Simulation summary

| crystal | space group | system | method | remark | result | experiment |
|---|---|---|---|---|---|---|
| NbLaCa2O6 | C2/m, #12 | - | r2SCAN | - | mean distance from the Ca site to its 5 nearest neighbours 2.381 Å | - |
| Au2Pd2Mo | P-3m1, #164 | - | r2SCAN | - | lowest optical phonon at the zone centre (negative if imaginary) 27.92 cm⁻¹ | - |
| C2H2O4 | P21/c | - | r²SCAN+D3(BJ) | - | lattice constant a 5.265 Å; lattice constant b 5.815 Å; density 2.046 g/cm³; mean distance to the nearest neighbour 1.116 Å; β of the conventional cell 116.7 °; longest distance from O to its first shell of neighbours 1.222 Å | a = 5.317, b = 5.944, c = 5.399 Å (single crystal, 156 K, single-crystal X-ray diffraction, on the paper's own axes) |
| Mg3TaN3 | Cmcm | +2% biaxial strain in the (100) plane | r2SCAN | - | lowest optical phonon at the zone centre (negative if imaginary) 60.55 cm⁻¹ | - |
| CoSrF6 | R-3m, #166 | - | PBEsol | - | density of states within about 0.2 eV of the Fermi level 0.773 states/eV per atom; spin polarisation near the Fermi level -99.97 %; largest spin moment on one atom 0.734 μB | - |
| Be2LiNaAs2 | P-3m1, #164 | - | PBEsol | - | hole mass (harmonic mean over directions) 0.350 m_e; shear modulus (Hill average) 36.40 GPa; Young's modulus (Hill average) 87.24 GPa; elastic constant C11 173.6 GPa; elastic constant C12 41.50 GPa | - |
| Zn3BeSe4 | R3m, #160 | - | r²SCAN+rVV10 | - | calculated band gap 2.3 eV | - |
| pyrochlore In2Si2O7 | - | - | HSE06 | - | lattice constant a 9.411 Å; density 6.340 g/cm³; mean distance to the nearest neighbour 1.860 Å | a = 9.413 Å (powder, X-ray diffraction); In2Si2O7 (C2/m): density 5112 kg/m³, or 5.112 g/cm³ |
| Rb6Cs2TeSe3 | Fmm2, #42 | - | PBEsol | - | formation energy -1.0 eV per atom | - |
| SrMgZnIn2 | I-4m2 | - | WC | - | volume 25 Å³ per atom | - |
| Sc2SeS | P63/mmc | - | HSE06 | without LO-TO splitting | highest zone-center phonon 368 cm⁻¹ | - |
| MnCu2SiS3Te | Cm, #8 | - | HSE06 | not the ground state | volume 21 Å³ per atom | - |
| Bi3AuIn2 | Cm, #8 | - | optB88-vdW | - | density of states within about 0.2 eV of the Fermi level 0.529 states/eV per atom | - |
| Al3As2Sb | Cmc21, #36 | in the unit cell of Ga3As2Sb | HSE06 | - | calculated smallest direct gap 1.925 eV | - |
| BeHgMgS3 | Imm2, #44 | -3% equibiaxial strain in (001) | HSE06 | - | longest distance from Hg to its first shell of neighbours 2.527 Å; strain normal to the (001) plane 3.230 % | - |
| BiLuRa2O6 | C2/m, #12 | in the unit cell of Ra2LaBiO6 | HSE06 | - | calculated band gap 2.3 eV | - |
| AgNaPo | P4/nmm, #129 | - | PBEsol+D3(BJ)-ATM+SOC | - | shear modulus (Hill average) 6.08 GPa; Young's modulus (Hill average) 17.21 GPa; elastic constant C11 60.97 GPa; elastic constant C12 15.04 GPa; elastic constant C13 25.03 GPa; elastic constant C33 50.30 GPa | - |
| Pb3SnIr2 | Pn-3m, #224 | +4.5% shear deformation between [001] and [110] | PET-OMAD-S+D3(BJ) (machine-learned potential) | without LO-TO splitting | highest zone-center phonon 155 cm⁻¹ | - |
| SnHgAg2S4 | I-42m, #121 | - | MS0 | - | volume 25 Å³ per atom | - |
| Ru2Zn3Y | Cmmm, #65 | - | r2SCAN | - | volume 16 Å³ per atom | - |
| Cs2Te5 | C2/m, #12 | - | PET-OMAD-S (machine-learned potential) | without LO-TO splitting | highest zone-center phonon 139 cm⁻¹ | - |
| full-Heusler GaCo2Hf | - | -2% [111] uniaxial strain | LDA (VWN) | - | density of states within about 0.2 eV of the Fermi level 0.654 states/eV per atom; mean Fermi velocity 2.872 10⁵ m/s; spin polarisation near the Fermi level 23.69 %; largest spin moment on one atom 0.439 μB | - |
| CoCrTa2 | Fm-3m, #225 | - | HSE06 | - | elastic constant C44 92.54 GPa; largest spin moment on one atom 1.747 μB; Poisson's ratio (Hill average) 0.303; longitudinal speed of sound in a polycrystal 5.118 km/s; transverse speed of sound in a polycrystal 2.721 km/s; elastic Debye temperature 370.2 K | - |
| ZnIrFeHf | F-43m, #216 | in the unit cell of TiFeIrZn | PBEsol+SOC | - | density of states within about 0.2 eV of the Fermi level 1.075 states/eV per atom; largest spin moment on one atom 0.744 μB; largest orbital moment on one atom, in size 0.053 μB | - |
| Rb3ICl2F6 | C2/m, #12 | - | PBEsol | doubtful | hole mass (harmonic mean over directions) 8.908 m_e | - |
| ZnAuZr2 | I4/mmm, #139 | - | PBEsol | - | resistivity times mean free path, ρλ (along c) 11.89 10⁻¹⁶ Ω m²; Poisson's ratio (Hill average) 0.357; longitudinal speed of sound in a polycrystal 4.201 km/s; transverse speed of sound in a polycrystal 1.979 km/s; elastic Debye temperature 251.6 K | - |
| SbInO3 | R3c, #161 | - | PBEsol | - | lattice constant a 5.888 Å; lattice constant c 15.00 Å; density 6.295 g/cm³; mean distance to the nearest neighbour 2.053 Å | - |
| Pb4CdSe2Te3 | R3m | - | PET-OMat-S (machine-learned potential) | without LO-TO splitting | highest zone-center phonon 135 cm⁻¹ | - |
| Ga2La2TeSe3 | Pm, #6 | - | PBEsol | - | volume 25 Å³ per atom | - |
| Zn2Ca2AsS2Cl | Imm2, #44 | - | r2SCAN | without LO-TO splitting | highest zone-center phonon 426 cm⁻¹ | - |
| CdPdMgBa | R3m, #160 | - | MACE-MPA-0 (machine-learned potential) | without LO-TO splitting | highest zone-center phonon 228 cm⁻¹ | - |
| GaAlNP | R3m | at 6 GPa | r2SCAN | - | change in volume -4.680 % | - |